Ir (Fm-3m) was studied in r²SCAN, where its volume equals 14.3 A^3/atom. B20 AlPt (P2₁3, No. 198) was studied in rev-vdW-DF2, where its volume equals 14.7 A^3/atom. body-centered cubic V was studied in rev-vdW-DF2 (remark: has imaginary modes), where its volume equals 13.2 A^3/atom. In experiments on V (Im-3m), the volume is 13.86 Å³/atom (diffraction). Within rev-vdW-DF2, Cl₂O₂W (Pmc2₁, No. 26) (remark: has imaginary modes) is found to have a volume of 24.0 A^3/atom. CNi₃ (R3̄c, No. 167) was studied in rev-vdW-DF2, where its volume equals 9.7 A^3/atom. Within rev-vdW-DF2, β-SiZr (Cmcm, No. 63) is found to have a volume of 17.6 A^3/atom. In experiments on SiZr (Cmcm), the volume is 17.49 Å³/atom (diffraction). Within rev-vdW-DF2, O₄Pt₃ (Pm3̄n, No. 223) (remark: open d shells are described poorly without a U) is found to have a volume of 12.7 A^3/atom. Mo (Im3̄m, No. 229) was studied in r²SCAN, where its volume equals 15.7 A^3/atom. Measurements on it find a volume of 15.58 Å³/atom (diffraction). Within RPBE, Al₂Cu (I4/mcm, No. 140) (θ phase structure) is found to have a volume of 15.3 A^3/atom. Measurements on it find a volume of 14.96 Å³/atom (diffraction). Within rev-vdW-DF2, NiO (R-3m) (remark: open d shells are described poorly without a U) is found to have a volume of 9.0 A^3/atom. Measurements on NiO (Fm-3m) find a volume of 9.08 Å³/atom (diffraction). Hf₃Si₂ (P4/mbm, No. 127) was studied in rev-vdW-DF2, where its volume equals 17.9 A^3/atom. B₄Ti₃ (Immm, No. 71) was studied in rev-vdW-DF2, where its volume equals 9.6 A^3/atom.